Within DFT (r2SCAN), MgLiRbS2 [I-4m2, #119] is found to have a mean atomic volume of 23.4 Å³/atom.
Ti2AsH [Cmcm, #63] was studied in DFT (r2SCAN), where its E_f equals -0.84 eV atom⁻¹.
Within vdW-DF-cx, NdCI [C2/m, #12] (remark: 4f levels left out) is found to have a calculated E_gap of 0.00 eV.
Within hybrid DFT (HSE06), BaTl2O2 [R-3m, #166] is found to have a calculated E_gap of 2.24 eV.
Within DFT (r2SCAN), Ir4Sr3Si4 [I-43m, #217] is found to have an energy liberated on incorporation of N2 of 4.37 eV per molecule and a relative mass taken up as N2 in the first step of 2.4 %.
In the lab, MnNiBi2O6 (monoclinic rock-salt ordered double perovskite, C2) shows a saturation moment per atom of 0.41 μB (ceramic, 5 K, SQUID magnetometry). double perovskite MnNiBi2O6 [P2_1/c, #14] was studied in DFT (r2SCAN), where its net magnetization equals 0.50 μB per atom.
Ag2SrSiS4 [I222, #23] was studied in DFT (r2SCAN), where its ion-clamped dielectric constant (r²SCAN) equals 5.84.
Within DFT (r2SCAN), Cs2NaVO4 [P21/m] is found to have a net magnetization of 0.00 μB per atom.
Within DFT (r2SCAN), Mg6Ge2Si [Immm, #71] is found to have an E_f of -0.30 eV atom⁻¹.
Hf2YN [Cmmm, #65] was studied in DFT (r2SCAN), where its calculated E_gap equals 0.00 eV.
Ni7Ca3B2 [R-3m, #166] was studied in anisotropic Eliashberg theory in r2SCAN, where its anisotropic Migdal–Eliashberg critical temperature Tc calculated with r²SCAN equals 0.0 K.
Within DFT (r2SCAN), the (0001) surface of CaAl2As2O7 [R32] (remark: may be polar) is found to have a γ_surf of 2.07 J m-2.
Within r2SCAN+rVV10, the (110) surface plane of Sb6O13 [Cm, #8] (remark: may be polar) is found to have a γ_surf of 1.14 J m-2.
Pd5Ca [P6/mmm, #191] was studied in the learned potential PET-MAD (at r2SCAN's structures), where its ML-potential formation energy E_form equals -0.380 eV atom⁻¹, its MLIP-predicted E(compound) − E(mixture of competing compositions) equals 0.0 meV atom⁻¹ and its residual pressure from a machine-learned potential at the DFT-optimized cell equals 0.0 GPa.
The (102) surface of MnSn [P4/nmm] was studied in DFT (r2SCAN), where its γ_surf equals 0.73 J m-2.
Ga2Ca2O5 [Ima2, #46] was studied in DFT (r2SCAN), where its mean atomic volume equals 12.1 Å³/atom.
Within DFT (r2SCAN), the (131) surface plane of Ga2Os [Fddd, #70] is found to have a γ_surf of 1.76 J m-2.
Within the RPA on the spins' coupling (on r2SCAN+U's orbitals), Rh3Fe2LiO8 [R3m, #160] is found to have a RPA energy gain of ferromagnetic over antiparallel alignment of -78 meV per magnetic atom and a superexchange interaction via one bridging anion in the random-phase approximation of -25.9 meV.
V4NbTa3O20 [Pm, #6] was studied in DFT (r2SCAN), where its E_f equals -2.81 eV atom⁻¹.
In the lab, Sc2Cu2Sr3O5S2 (I4/mmm) shows an optical gap of 3.1 eV (polycrystal, direct, bulk sample). Sc2Cu2Sr3O5S2 [I4/mmm, #139] was studied in hybrid DFT (HSE06), where its calculated direct gap Eg^dir equals 3.10 eV.
The (310) surface of Fe8Ir [I4/mmm] was studied in DFT (r2SCAN), where its work function Φ equals 4.03 eV.
The (101) surface plane of CuNaS2 [Pnnm, #58] was studied in DFT (r2SCAN) (remark: may be polar), where its γ_surf equals 0.35 J m-2.
The (22-1) surface of Cu6I5Br [Cm] was studied in r2SCAN+rVV10, where its γ_surf equals 0.28 J m-2.
Experiment gives GeO2 (P42/mnm) a volume of 9.20 Å³/atom (diffraction). Within DFT (r2SCAN), alpha-cristobalite GeO2 [P4_12_12, #92] is found to have a mean atomic volume of 14.7 Å³/atom.
Within DFT (r2SCAN), TaMoO4 [Cmmm] is found to have a shear modulus of 81 GPa and a Young's modulus of 219 GPa.
Ta2Mg2O7 [P2_1/c, #14] was studied in DFT (r2SCAN), where its ρ equals 6.97 g/cm3, its energy above the convex hull of competing phases equals 56 meV atom⁻¹ and its cohesion energy equals 6.63 eV atom⁻¹.
Within DFT (r2SCAN), Mn2GeS4 [Pnma, #62] is found to have an E_f of -0.81 eV atom⁻¹.
When LaCrO3 (Pnma) is measured, the density is 6.74 g/cm³ (perovskite). LaCrO3 [Pnma] was studied in DFT (r2SCAN), where its ρ equals 6.76 g/cm3, its energy above the convex hull of competing phases equals -128 meV atom⁻¹ and its cohesion energy equals 6.37 eV atom⁻¹.
Within diffusion Monte Carlo on cohesion (with LDA's fixed nodes, against r2SCAN+rVV10), BaBeF4 [Pnma] is found to have a DMC correction to the cohesive energy of -0.25 eV atom⁻¹.
Within DFT (r2SCAN), antifluorite Li2Te is found to have an energy difference (rutile type minus reference structure) of 118 meV atom⁻¹.
Ba2OTe [P4/nmm, #129] was studied in DFT (r2SCAN), where its net magnetization equals 0.00 μB per atom.
Within r2SCAN+rVV10, cubic Na3PSe4 [I-43m, #217] (temperature: 600, phases: crystal) is found to have a DFT-MD volume of the crystalline solid at 600 K of 25.29 Å³/atom.